DFT (r2SCAN) run on YbAl3CmO7 (Cmm2) finished: calculated band gap = 0.0 eV
hybrid DFT (HSE06) run on Ta-Fe-Ru-Ga compound TaFeRuGa (F-43m) finished: calculated band gap = 1.1 eV
GW (G0W0@r²SCAN) run on InGa7O12 (P-1) finished: calculated band gap = 4.6 eV
DFT (r2SCAN) run on V-Fe-Ir compound VFe4Ir15 (P4/mmm) finished: calculated band gap = 0.0 eV
DFT (r2SCAN) run on Ce-Ir-In compound Ce2IrIn8 (P4/mmm) finished: calculated band gap = 0.0 eV [lab value: band gap 0 eV (a metal, no gap)]
hybrid DFT (HSE06) run on Ba2 N2 O11 Ti6 (Cm) finished: calculated band gap = 3.5 eV
hybrid DFT (HSE06) run on Na3Tl3OsO8 (sodium thallium osmium oxide) (C2/m) finished: calculated band gap = 1.0 eV
hybrid DFT (HSE06) run on HfTiN2 (hafnium titanium nitride) (I41/amd) finished: calculated band gap = 0.0 eV